First-principles data

* orthorhombic chromium vanadate: PBEsol (remark: not the ground state) V/N 11.4 Å3/atom [experiment: volume = 11.38 Å³/atom (diffraction)]
* Hf2ZrSnSe8 (P2/m): PBE+D3(BJ) density ρ 6.709 g/cm3, mean nearest-neighbor separation 2.683 angstrom, lattice constant a 6.541 angstrom, lattice parameter b 3.741 angstrom, length of lattice vector c 12.13 angstrom, conventional-cell β 90.69 deg
* Pb3SnTi2O9 (Cmmm): LAK (remark: doubtful) directional harmonic mean hole mass ⟨1/mh*⟩⁻¹ 0.558 m_0
* Cu2GeTe3 (copper germanium telluride) (Cc): PET-OMat-S (machine-learned potential) V/N 27.6 Å3/atom